Simulation summary

[SCAN] hexagonal titanium nitride (P63/mmc): calculated band gap = 0.00 eV [experiment: TiN (phase not stated): band gap 0 eV (metallic, no gap)]
[PBE] rhombohedral ordered In1.5Al0.5O3 (R3), +1.6% biaxial strain in the (0001) plane, other dimensions held (remark: doubtful): hole mass (harmonic mean over directions) = 1.879 m_e, energy relative to the unstrained cell = 7.459 meV/atom
[PET-MAD-S 1.6+D3(BJ) (machine-learned potential)] trigonal ordered WS1.75Se0.25 (P3m1), +1% biaxial strain in the (0001) plane, other dimensions held: energy relative to the unstrained cell = 3.595 meV/atom, mean in-plane stress, positive in tension = 3.124 GPa
[PBE] rhombohedral lithium bismuthate (R-3): mean electron effective mass = 0.36 electron masses
[r²SCAN] V3Te4 (C2/m), on the lattice of V3Se4: density of states within about 0.2 eV of the Fermi level = 0.668 states/eV per atom
[PBEsol] half-Heusler HfNiSi: formation energy = -0.86 eV per atom
[optB88-vdW] hexagonal ordered Si0.5Ge0.5 (P63/mmc): formation energy = 0.46 eV per atom
[PBEsol] GaAl (R-3m), -3% biaxial strain in the (10-10) plane: volume = 16.6 Å³ per atom
[PBE] KScBr4 (Cmmm): lattice constant a = 10.12 Å, lattice constant b = 10.59 Å, lattice constant c = 4.129 Å, density = 3.030 g/cm³, mean distance to the nearest neighbour = 2.748 Å, shortest distance from Br to its first shell of neighbours = 2.594 Å
[Vashishta (force field)] high cristobalite (silica), -1.2% uniaxial strain along [001]: volume = 17.2 Å³ per atom [experiment: unstrained SiO2 (Fd-3m): volume 15.04 Å³/atom (diffraction)]
[r²SCAN] In3AlP2N2 (Cm): formation energy = -0.20 eV per atom
[GFN1-xTB (tight binding)] orthorhombic Mo1 Se8 Ta1 W2 (Pmm2): density of states within about 0.4 eV of the Fermi level = 0.286 states/eV per atom, shear modulus (Hill average) = 32.30 GPa, Young's modulus (Hill average) = 80.71 GPa
[PBE] clinoenstatite (magnesium metasilicate), +2.25% shear strain between [010] and [001]: hole mass (harmonic mean over directions) = 6.761 m_e, energy relative to the unstrained cell = 1.260 meV/atom, shear stress = 1.656 GPa
[PET-OMat-S (machine-learned potential)] In2GaAs3 (Imm2): formation energy = -0.26 eV per atom
[r²SCAN] orthorhombic Al2 As1 In2 Sb3 (Pmm2), +1.6% biaxial strain in the (100) plane: calculated band gap = 0.45 eV
[PET-OMAD-S (machine-learned potential)] YScAlN3 (P3m1): bulk modulus = 196 GPa